Simulation summary

According to MACE-MPA-0 (machine-learned potential), TaNbP2 (Pmm2) (-1% biaxial strain in the (010) plane) has an average volume per atom of 15.3 A^3/atom.

At the PBE+D3(BJ) level, orthorhombic SiP2 (Pbam) shows an orientationally averaged effective hole mass (harmonic average) of 0.399 m_e.

According to DFT-PBEsol, tetragonal ZrVNiSi2 (I-4m2) has an average volume per atom of 14.5 A^3/atom.

According to DFT-PBE, orthorhombic Ag11CuSn4 (Fmm2) (under biaxial strain of +1.5% in the (010) plane) has an average volume per atom of 19.4 A^3/atom.

At the DFT-HSE06 level, tetragonal PbTiO3 shows a calculated band-gap energy of 2.89 eV.

At the optB88-vdW level, MnP-type PtGe (Pnma) ([001], [100] shear strain component = +3.6%) shows a DOS near EF (about ±0.2 eV) of 0.260 states/eV per atom.

At the DFT-PBEsol level, cubic CoSe2 (Pa-3) (at the lattice parameters of CoTe2) shows a ⟨dNN⟩ of 2.562 Å and a ⟨d⟩ from the Se site to its 3 NNs of 2.580 Å.

As measured, unstrained BN (P63/mmc) has a volume of 9.04 Å³/atom (diffraction). At the rev-vdW-DF2 level, h-BN (P63/mmc) (-2% uniaxial strain along [11-20]) shows an average volume per atom of 8.8 A^3/atom.

At the DFT-r2SCAN level, LuPd3 (Pm-3m) (remark: doubtful: it includes the strain energy of another functional's geometry) shows an E_form of -0.92 eV per atom.

According to DFT-PBE, trigonal ordered Ta0.5Nb0.5C (P3m1) (at the lattice parameters of TaNbN2) has a DOS near EF (about ±0.2 eV) of 0.665 states/eV per atom and an avg. Fermi velocity vF of 4.084 10⁵ m/s.

At the HSE06@PBE level, rhombohedral LiInO2 (R-3m) ([0001] axis strained uniaxially by +0.75%) shows a calculated minimum direct energy gap of 3.974 eV.

According to DFT (LDA), KLaTi2O6 (P4/mmm) (-1% biaxial strain in the (001) plane) has an average volume per atom of 11.3 A^3/atom.

At the DFT-PBEsol level, rhombohedral AlBNAs (R3m) (under biaxial strain of -0.75% in the (10-10) plane) shows a strain-induced change in total energy of 1.673 meV atom⁻¹ and an average in-plane normal stress (+ tensile, − compressive) of -2.815 GPa.

Experiment gives YN (Fm-3m) a volume of 14.50 Å³/atom (diffraction). At the DFT-PBEsol level, rock-salt YN (Fm-3m) shows an average volume per atom of 14.3 A^3/atom.

According to DFT-r2SCAN, In2PAs (P3m1) (+3% biaxial strain in the (0001) plane) has a lattice parameter along the a axis of 4.375 Å, a c of 20.46 Å, a calculated density of 4.929 g/cm3, a ⟨dNN⟩ of 2.604 Å, a shortest In nearest-neighbour distance of 2.564 Å and a distance from indium to the furthest atom in its first coordination sphere of 2.666 Å.

At the PBE+D3(BJ) level, chalcostibite-type CuSbSe2 (under biaxial strain of -1.2% in the (010) plane) shows a calculated minimum direct energy gap of 0.652 eV.

At the rev-vdW-DF2 level, tetragonal MgFe3Se4 (P-4m2) (in the ferromagnetic phase) shows an E_form of -0.30 eV per atom.

At the MACE-MPA-0 (machine-learned potential) level, trigonal Pb4CdSnTe6 (P-3m1) shows an average volume per atom of 33.8 A^3/atom.

At the PET-OMat-S (machine-learned potential) level, PdPt2Te3 (Cmc21) (+2% biaxial strain in the (001) plane) shows a strain-induced change in total energy of 6.945 meV atom⁻¹ and an average in-plane normal stress (+ tensile, − compressive) of 2.399 GPa.

According to DFT-PBE, HfZrN2 (P-6m2) has a DOS near EF (about ±0.2 eV) of 0.270 states/eV per atom.

At the PBE+D3 level, trigonal ordered SbTe0.5Se0.5 (P3m1) (remark: doubtful: it includes the strain energy of another functional's geometry) shows an E_form of -0.17 eV per atom.

According to PBE+D3(BJ), monoclinic AsTaBr8 (P2/m) has a lowest ω_opt(Γ) (< 0 if imaginary) of -57.98 cm-1.

At the MACE-MPA-0 (machine-learned potential) level, cubic MoTl6 (Fm-3m) shows an arithmetic mean of the Voigt and Reuss shear moduli of 6.60 GPa, a Hill Young's modulus EH of 18.57 GPa, a C11 of 38.63 GPa, a C12 of 30.38 GPa and a C44 of 9.05 GPa.

In the lab, H2NiO2 (β, P-3m1) shows a density of 3.948 g/cm³. According to rVV10, monoclinic H2NiO2 (C2/m) has a calculated density of 3.891 g/cm3, a ⟨dNN⟩ of 1.200 Å, a lattice parameter along the a axis of 5.548 Å, a unit-cell parameter b of 3.177 Å, a c of 4.489 Å and a lattice angle β of the conventional cell of 90.01 °.

At the HSE06@PBE level, monoclinic ordered Sn0.5Si0.5O2 (Cc) ([100] axis strained uniaxially by -1%) shows a calculated minimum direct energy gap of 4.623 eV.

At the AM05 level, β-CuCl shows a lowest ω_opt(Γ) (< 0 if imaginary) of 31.19 cm-1.

According to r2SCAN+rVV10, CaCrCl5 (C2/c) (spins ferromagnetic) has a largest single-site spin moment (m_max) of 2.849 Bohr magnetons.

According to SevenNet-0 (machine-learned potential), tetragonal GeSi5 (I-4m2) (remark: without LO-TO splitting) has a highest-frequency Γ mode without LO–TO splitting of 399 cm-1.

At the DFT-PBE level, hexagonal GeTiO4 (P63mc) shows a calculated minimum direct energy gap of 4.256 eV.

When unstrained ZnSe (zincblende, F-43m) is measured, the electron mass is 0.17 m_e (300 K, density-of-states). At the DFT (LDA) level, wurtzite ZnSe (P63mc) (-1.5% biaxial strain in the (0001) plane) shows a conduction-band effective mass of 0.09 m_e.

At the HSE06@PBE level, monoclinic ordered Hf0.5Zr0.5S2 (P21/m) shows a calculated band-gap energy of 1.90 eV.

Experiment gives RuSi (P213) a = 4.703 Å (FeSi type) and a density of 8.25 g/cm³ (FeSi type). At the DFT-PBE level, B20 RuSi shows a lattice parameter along the a axis of 4.736 Å, a calculated density of 8.076 g/cm3, a ⟨dNN⟩ of 2.392 Å, a shortest Ru nearest-neighbour distance of 2.392 Å and a distance from ruthenium to the furthest atom in its first coordination sphere of 2.901 Å.